1. Zr3Ge4 (Cmcm), -1% biaxial strain in the (100) plane: PET-MAD-S 1.6 (machine-learned potential) V/N 19 Å³/atom
2. Zr-Fe-Cu compound Zr<sub>3</sub>Fe<sub>2</sub>Cu (P4/mmm, tetragonal): r²SCAN V/N 16 Å³/atom
3. ordered Sc<sub>2</sub>MnFeSi<sub>1.5</sub>Ge<sub>0.5</sub> (Pm, monoclinic), (010) in-plane biaxial strain of -1.5%: r²SCAN V/N 16 Å³/atom
4. AsOFCl2 (P21/c): HSE06+D3 V/N 24 Å³/atom
5. TiNi<sub>4</sub>Zn<sub>2</sub>Ge (titanium nickel zinc germanide) (Immm, orthorhombic): r²SCAN V/N 12 Å³/atom
6. Cr<sub>3</sub>FeS<sub>4</sub> (chromium iron sulfide) (I-42m, tetragonal): MACE-MPA-0 (machine-learned potential) V/N 19 Å³/atom
7. Sn<sub>3</sub>HfS<sub>7</sub>Se (R3m, rhombohedral), (0001) in-plane biaxial strain of -0.8%: MACE-MPA-0 (machine-learned potential) V/N 24 Å³/atom
8. Ni-Au-Sn compound Ni<sub>2</sub>AuSn<sub>4</sub> (R-3m, rhombohedral), 8 GPa: GGA-PBEsol V/N 18 Å³/atom
9. MoW2Al6 (C222), at 6 GPa: GGA-PBEsol V/N 15 Å³/atom
10. Co4PtAl3 (P4mm): r²SCAN V/N 13 Å³/atom
11. ordered W<sub>0.5</sub>Mo<sub>0.5</sub>CrC (Pm, monoclinic): GGA-PBEsol V/N 11 Å³/atom
12. Mo<sub>3</sub>S<sub>4</sub>Te<sub>2</sub> (P-3m1, trigonal): r²SCAN+rVV10 V/N 20 Å³/atom
13. Hf-Zn-Bi compound Hf<sub>6</sub>ZnBi<sub>2</sub> (P-62m, hexagonal): r²SCAN V/N 22 Å³/atom
14. LuTe (P-6m2): optB88-vdW V/N 28 Å³/atom; vs observed: LuTe (Fm-3m): volume = 26.48 Å³/atom (diffraction)
15. CFN (I4mm, tetragonal): DFT-LDA V/N 14 Å³/atom
16. CeIrCoSi2 (I-4m2): r²SCAN V/N 16 Å³/atom
17. NbZrCN (Pmma, orthorhombic), (001) in-plane biaxial strain of +1%: LAK V/N 12 Å³/atom
18. Ta<sub>3</sub>Co<sub>4</sub>Ge<sub>4</sub> (tantalum cobalt germanide) (Immm, orthorhombic): r²SCAN V/N 14 Å³/atom
19. La2YScO6 (P-6m2), -3% uniaxial strain along [0001]: r²SCAN V/N 19 Å³/atom
20. Ti<sub>3</sub>Ta<sub>2</sub>NbGe<sub>4</sub> (titanium tantalum niobium germanide) (Amm2, orthorhombic), (001) in-plane biaxial strain of -2%: PET-MAD-S 1.6 (machine-learned potential) V/N 16 Å³/atom
21. Mo-Al compound Mo<sub>2</sub>Al<sub>3</sub> (I4/mmm, tetragonal), 3 GPa: DFT-LDA V/N 15 Å³/atom
22. TaSiC<sub>2</sub> (P3m1, trigonal): r²SCAN V/N 12 Å³/atom
23. Sr-Pd-Ag compound Sr<sub>2</sub>Pd<sub>2</sub>Ag (P4/mbm, tetragonal): GGA-PBEsol V/N 24 Å³/atom
24. Sc-Zn-Al-Sn compound ScZnAlSn (Pmmm, orthorhombic): OFR2 V/N 18 Å³/atom